Relaxed structures from a DFT study of interstitial Cr in AlN (P63mc)

They can include metastable forms, forms that only their symmetry keeps from distorting, and reference structures, such as a clean host or a free molecule. Many lattices were held, and may come from another functional.

A supercell with the defect (36 Al, 1 Cr and 36 N atoms, charge +3, net moment 3 μB), relaxed in r2SCAN:
73
Lattice="9.3154 0 0 4.6577 8.0673 0 0 0 9.952" pbc="T T T"
Al 7.756 4.478 0.03
Al 10.873 4.487 0.017
Al 9.323 7.173 0.017
Al 12.409 7.164 0.008
Al 1.662 0.959 1.632
N 3.184 1.838 1.799
N 9.289 1.728 1.932
N 6.11 1.83 1.852
N 4.64 4.376 1.852
N 7.754 4.476 1.929
N 10.866 4.47 1.917
N 6.142 7.18 1.932
N 9.305 7.174 1.917
N 12.47 7.199 1.958
Al 7.57 0.969 2.361
Al 4.625 6.071 2.361
Al 4.622 0.89 2.501
Al 3.082 3.558 2.501
Al 6.207 3.584 2.493
Al 9.318 3.589 2.533
Al 7.767 6.275 2.533
Al 10.85 6.264 2.514
Cr 0.182 0.105 3.334
N 7.855 0.884 4.334
N 4.692 6.362 4.334
N 4.659 0.899 4.39
N 3.108 3.587 4.39
N 6.221 3.592 4.38
N 9.321 3.593 4.42
N 7.772 6.277 4.42
N 10.872 6.278 4.397
N 1.484 0.857 4.55
Al 3.091 1.785 4.982
Al 6.207 1.805 4.969
Al 4.666 4.473 4.969
Al 7.77 4.486 4.999
Al 10.869 4.49 4.997
Al 12.368 7.141 5.046
Al 9.323 7.168 4.997
Al 9.324 1.893 5.153
Al 6.301 7.128 5.153
N 6.226 1.787 6.848
N 4.662 4.497 6.848
N 3.092 1.784 6.899
N 7.767 4.483 6.888
N 10.858 4.49 6.885
N 9.318 7.158 6.885
N 12.421 7.171 6.905
N 9.309 1.801 7.014
N 6.214 7.16 7.014
Al 4.672 0.883 7.426
Al 3.101 3.604 7.426
Al 6.219 3.59 7.443
Al 1.565 0.903 7.525
Al 7.738 0.89 7.499
Al 9.315 3.626 7.511
Al 4.639 6.256 7.499
Al 7.798 6.254 7.511
Al 10.861 6.271 7.496
N 4.685 0.877 9.312
N 3.101 3.62 9.312
N 6.219 3.591 9.341
N 7.732 0.886 9.398
N 9.314 3.606 9.404
N 4.632 6.254 9.397
N 7.779 6.264 9.404
N 10.873 6.278 9.4
N 1.567 0.905 9.564
Al 3.237 1.869 9.838
Al 6.176 1.809 9.907
Al 9.225 1.834 9.885
Al 4.654 4.444 9.907
Al 6.2 7.072 9.885

A supercell with the defect (96 Al, 1 Cr and 96 N atoms, charge +3, net moment 3 μB), relaxed in r2SCAN:
193
Lattice="12.4205 0 0 6.2102 10.7565 0 0 0 14.928" pbc="T T T"
Al 10.857 4.496 0.005
Al 13.976 4.496 0
Al 9.322 7.154 0.005
Al 12.421 7.171 0.007
Al 15.52 7.165 0
Al 10.881 9.855 0
Al 13.965 9.859 0
Al 1.681 0.97 1.643
N 3.212 1.854 1.799
N 9.202 1.851 1.847
N 6.204 7.044 1.847
N 12.397 1.729 1.923
N 6.197 1.792 1.894
N 4.651 4.471 1.894
N 7.755 4.477 1.894
N 10.871 4.466 1.909
N 13.968 4.464 1.902
N 9.303 7.181 1.909
N 12.419 7.17 1.908
N 15.534 7.175 1.906
N 7.696 9.871 1.923
N 10.85 9.864 1.902
N 13.98 9.865 1.906
N 17.134 9.892 1.944
Al 10.662 0.98 2.348
Al 6.18 8.743 2.348
Al 4.671 0.895 2.494
Al 7.71 0.895 2.494
Al 3.111 3.597 2.494
Al 6.204 3.582 2.487
Al 9.294 3.62 2.493
Al 12.426 3.598 2.526
Al 4.631 6.23 2.494
Al 7.782 6.239 2.493
Al 10.871 6.277 2.497
Al 13.969 6.273 2.494
Al 9.329 8.962 2.526
Al 12.417 8.961 2.494
Al 15.507 8.953 2.51
Cr 0.167 0.096 3.311
N 10.953 0.878 4.317
N 6.237 9.047 4.317
N 4.644 0.894 4.385
N 7.779 0.897 4.386
N 3.096 3.575 4.385
N 6.21 3.586 4.385
N 9.326 3.582 4.387
N 12.422 3.6 4.411
N 4.666 6.289 4.386
N 7.765 6.286 4.387
N 10.871 6.276 4.391
N 13.977 6.276 4.39
N 9.329 8.958 4.411
N 12.423 8.967 4.389
N 15.526 8.964 4.398
N 1.478 0.853 4.507
Al 3.093 1.786 4.978
Al 6.205 1.796 4.987
Al 9.31 1.805 4.986
Al 4.658 4.476 4.987
Al 7.758 4.479 4.987
Al 10.864 4.5 5.001
Al 13.983 4.496 5.002
Al 6.218 7.16 4.986
Al 9.329 7.159 5.001
Al 12.424 7.173 4.989
Al 15.52 7.163 4.994
Al 10.885 9.861 5.002
Al 13.963 9.86 4.994
Al 12.427 1.897 5.128
Al 7.856 9.813 5.128
Al 17.025 9.829 5.051
N 3.091 1.785 6.879
N 6.209 1.789 6.878
N 9.334 1.782 6.868
N 4.654 4.483 6.878
N 7.765 4.483 6.876
N 10.87 4.483 6.891
N 13.971 4.48 6.894
N 6.211 7.193 6.868
N 9.318 7.172 6.892
N 12.422 7.172 6.882
N 15.527 7.175 6.882
N 10.865 9.859 6.894
N 13.978 9.859 6.882
N 17.087 9.865 6.906
N 12.409 1.805 6.965
N 7.768 9.843 6.965
Al 1.558 0.9 7.525
Al 4.655 0.897 7.482
Al 7.763 0.894 7.473
Al 10.861 0.899 7.533
Al 3.105 3.582 7.482
Al 6.21 3.586 7.467
Al 9.318 3.588 7.477
Al 12.419 3.612 7.526
Al 4.656 6.276 7.473
Al 7.766 6.275 7.477
Al 10.873 6.278 7.484
Al 13.974 6.279 7.481
Al 9.338 8.949 7.526
Al 6.209 8.957 7.533
Al 12.425 8.962 7.481
Al 15.516 8.958 7.494
N 1.553 0.897 9.421
N 4.653 0.898 9.382
N 7.768 0.897 9.367
N 10.869 0.895 9.417
N 3.104 3.58 9.382
N 6.212 3.587 9.357
N 9.317 3.583 9.371
N 12.42 3.586 9.411
N 4.661 6.28 9.367
N 7.761 6.278 9.371
N 10.87 6.276 9.376
N 13.975 6.278 9.373
N 6.21 8.965 9.417
N 9.316 8.963 9.411
N 12.424 8.964 9.373
N 15.529 8.966 9.381
Al 6.214 1.798 9.945
Al 4.664 4.483 9.945
Al 3.109 1.795 9.984
Al 9.306 1.798 9.972
Al 12.422 1.796 9.998
Al 7.76 4.48 9.95
Al 10.862 4.488 9.969
Al 13.976 4.491 9.966
Al 6.21 7.161 9.973
Al 9.318 7.163 9.969
Al 12.422 7.172 9.965
Al 15.525 7.17 9.962
Al 7.766 9.86 9.998
Al 10.878 9.858 9.966
Al 13.972 9.86 9.962
Al 17.07 9.855 9.989
N 6.215 1.798 11.839
N 4.664 4.483 11.839
N 7.761 4.481 11.847
N 3.104 1.792 11.908
N 9.309 1.797 11.871
N 12.425 1.787 11.929
N 10.865 4.485 11.865
N 13.969 4.49 11.862
N 6.211 7.164 11.871
N 9.316 7.167 11.865
N 12.419 7.17 11.864
N 15.522 7.172 11.861
N 7.76 9.867 11.929
N 10.873 9.852 11.862
N 13.973 9.857 11.861
N 17.072 9.856 11.889
Al 4.687 0.885 12.415
Al 7.752 0.892 12.428
Al 10.844 0.892 12.439
Al 3.11 3.617 12.415
Al 6.211 3.586 12.429
Al 9.31 3.597 12.433
Al 12.418 3.609 12.44
Al 4.649 6.267 12.428
Al 7.77 6.265 12.433
Al 10.871 6.276 12.448
Al 13.97 6.281 12.447
Al 6.195 8.946 12.439
Al 9.335 8.95 12.44
Al 12.425 8.958 12.447
Al 1.562 0.902 12.466
Al 15.514 8.957 12.451
N 4.702 0.878 14.306
N 7.75 0.886 14.325
N 3.111 3.633 14.306
N 6.208 3.584 14.337
N 9.315 3.6 14.332
N 4.642 6.269 14.326
N 7.775 6.267 14.332
N 10.83 0.892 14.364
N 12.415 3.6 14.353
N 10.871 6.276 14.353
N 13.97 6.279 14.35
N 6.187 8.934 14.364
N 9.325 8.952 14.353
N 12.422 8.959 14.35
N 15.525 8.963 14.365
N 1.571 0.907 14.542
Al 3.255 1.88 14.812
Al 6.225 1.794 14.922
Al 9.255 1.819 14.872
Al 12.331 1.835 14.851
Al 4.666 4.494 14.922
Al 7.759 4.479 14.921
Al 6.203 7.106 14.872
Al 7.755 9.761 14.851
Al 17.064 9.852 14.906

A supercell with the defect (36 Al, 1 Cr and 36 N atoms, charge +3, net moment 3 μB), relaxed in HSE06 with r2SCAN's correction to the forces for the k-mesh:
73
Lattice="9.3133 0 0 4.6567 8.0656 0 0 0 9.9491" pbc="T T T"
Al 7.755 4.477 0.031
Al 10.871 4.486 0.017
Al 9.321 7.172 0.017
Al 12.407 7.163 0.008
Al 1.665 0.961 1.633
N 3.185 1.838 1.797
N 6.107 1.83 1.85
N 4.639 4.373 1.85
N 9.29 1.723 1.936
N 7.752 4.475 1.93
N 10.864 4.469 1.918
N 6.138 7.182 1.936
N 9.303 7.172 1.918
N 12.472 7.2 1.962
Al 7.566 0.972 2.356
Al 4.625 6.066 2.356
Al 4.621 0.89 2.5
Al 3.081 3.557 2.5
Al 6.206 3.583 2.493
Al 9.317 3.587 2.534
Al 7.765 6.275 2.534
Al 10.849 6.264 2.515
Cr 0.178 0.103 3.331
N 7.856 0.882 4.33
N 4.691 6.364 4.33
N 4.658 0.899 4.389
N 3.107 3.586 4.389
N 6.22 3.592 4.379
N 9.319 3.592 4.42
N 7.77 6.276 4.42
N 10.87 6.276 4.396
N 1.479 0.855 4.543
Al 3.087 1.782 4.978
Al 6.206 1.804 4.966
Al 4.665 4.473 4.966
Al 7.768 4.485 4.998
Al 10.866 4.489 4.996
Al 12.365 7.139 5.045
Al 9.321 7.166 4.996
Al 9.322 1.893 5.153
Al 6.3 7.127 5.153
N 6.225 1.786 6.845
N 4.66 4.497 6.845
N 3.09 1.783 6.896
N 7.765 4.482 6.886
N 10.855 4.489 6.883
N 9.316 7.155 6.883
N 12.418 7.169 6.904
N 9.306 1.8 7.013
N 6.213 7.158 7.013
Al 4.671 0.883 7.422
Al 3.1 3.604 7.422
Al 6.217 3.589 7.44
Al 1.564 0.903 7.519
Al 7.735 0.889 7.498
Al 9.313 3.626 7.51
Al 4.638 6.254 7.498
Al 7.797 6.252 7.51
Al 10.859 6.269 7.495
N 4.684 0.876 9.307
N 3.1 3.619 9.307
N 6.218 3.591 9.337
N 7.73 0.886 9.397
N 9.312 3.605 9.404
N 4.632 6.253 9.397
N 7.778 6.263 9.404
N 10.871 6.277 9.399
N 1.567 0.906 9.561
Al 3.237 1.869 9.832
Al 6.173 1.81 9.902
Al 9.224 1.833 9.881
Al 4.654 4.442 9.902
Al 6.199 7.072 9.881

A supercell with the defect (36 Al, 1 Cr and 36 N atoms, charge +3, net moment 3 μB), relaxed in PBEsol with r2SCAN's correction to the forces for the k-mesh:
73
Lattice="9.3391 0 0 4.6695 8.0879 0 0 0 9.9644" pbc="T T T"
Al 7.776 4.489 0.028
Al 10.902 4.497 0.016
Al 9.345 7.193 0.016
Al 12.441 7.183 0.009
Al 1.669 0.964 1.684
N 3.199 1.847 1.806
N 9.31 1.73 1.946
N 6.121 1.837 1.851
N 4.653 4.381 1.851
N 7.774 4.488 1.931
N 10.893 4.481 1.921
N 6.154 7.197 1.946
N 9.328 7.192 1.921
N 12.502 7.217 1.966
Al 7.589 0.973 2.355
Al 4.638 6.085 2.356
Al 4.637 0.891 2.505
Al 3.09 3.571 2.505
Al 6.225 3.594 2.496
Al 9.341 3.597 2.535
Al 7.786 6.291 2.535
Al 10.879 6.281 2.516
Cr 0.163 0.094 3.345
N 7.877 0.884 4.336
N 4.703 6.381 4.336
N 4.674 0.901 4.398
N 3.117 3.598 4.398
N 6.238 3.603 4.387
N 9.346 3.604 4.425
N 7.793 6.293 4.425
N 10.899 6.294 4.402
N 1.489 0.86 4.517
Al 3.099 1.79 4.982
Al 6.227 1.808 4.972
Al 4.679 4.489 4.972
Al 7.791 4.498 5.005
Al 10.896 4.502 5.003
Al 9.347 7.185 5.003
Al 12.399 7.159 5.051
Al 9.349 1.896 5.15
Al 6.317 7.149 5.15
N 3.097 1.787 6.903
N 6.243 1.791 6.856
N 4.674 4.51 6.856
N 7.787 4.495 6.898
N 10.885 4.501 6.895
N 9.341 7.174 6.895
N 12.453 7.189 6.916
N 9.334 1.802 7.019
N 6.229 7.181 7.019
Al 4.683 0.885 7.43
Al 3.108 3.613 7.43
Al 6.235 3.599 7.449
Al 1.569 0.906 7.541
Al 7.759 0.892 7.509
Al 9.339 3.633 7.52
Al 4.652 6.273 7.509
Al 7.816 6.271 7.52
Al 10.889 6.287 7.507
N 4.695 0.878 9.32
N 3.107 3.628 9.32
N 6.236 3.601 9.349
N 7.752 0.888 9.413
N 9.338 3.613 9.419
N 4.645 6.271 9.413
N 7.798 6.282 9.419
N 10.9 6.294 9.415
N 1.572 0.908 9.58
Al 6.189 1.815 9.915
Al 9.254 1.835 9.906
Al 3.24 1.871 9.853
Al 4.666 4.453 9.915
Al 6.216 7.097 9.906
